Simulation summary

## Sr₂RuTaO₆ (space group P4/mmm, #123), (001) biaxial strain, ε = +1.6%
WC results
calculated band gap: 0.00 eV

## BaLaSn2O6 (space group R32)
SevenNet-l3i5 (machine-learned potential) results
frequency of the lowest Γ-point optical mode (negative values denote imaginary frequencies): -118.5 cm^-1

## β-CuCl, (0001) biaxial strain, ε = +3%
PBEsol results
volume per atom: 19.1 Å^3/atom
lab value: unstrained CuCl (P63mc): volume 21.25 Å³/atom (diffraction)

## IrPtSi₂ (space group Pmn2₁, #31), uniaxial [010] strain of -1.5%
PET-OMat-S (machine-learned potential) results
E_strained − E_unstrained: 4.303 meV/atom
axial stress under uniaxial loading (tensile positive): -6.094 GPa

## Zr₄S₅Se₃, two-dimensional structure, strained +3.2% along both in-plane axes
LDA results
calculated minimum vertical band gap: 0.994 eV

## HfTi₄Al₂N₇ (space group R3m, #160)
MACE-MPA-0 (machine-learned potential) results
formation energy from the elements: -1.56 eV atom⁻¹

## Mn₆AuGaC₂ (space group P4/mmm, #123)
r2SCAN results
remark: doubtful: it includes the strain energy of another functional's geometry
formation energy from the elements: -0.18 eV atom⁻¹

## ZrPtS2Se2 (space group Pm)
PBE+D3(BJ) results
bulk modulus B_0: 43 GPa

## W₄S₇Te (space group Cm, #8), uniaxial [100] strain of +0.8%
PBE+D3(BJ) results
longest Te bond length in the first coordination shell: 2.714 angstrom
mean strain normal to the load axis: -0.167 %

## InS (space group P6₃/mmc, #194), in the InSe lattice
HSE06@PBE results
calculated band gap: 1.10 eV
lab value: unstrained InS (orthorhombic, Pnnm): band gap 2.07 eV (4.2 K)

## hexagonal InN
AM05 results
volume per atom: 15.9 Å^3/atom
lab value: volume 15.39 Å³/atom (diffraction)

## InMnO₃ (space group P6₃/mmc, #194), ε_biax = -2.4% in the (0001) plane, all other strains zero
HSE06 results
remark: not the ground state
calculated band gap: 0.00 eV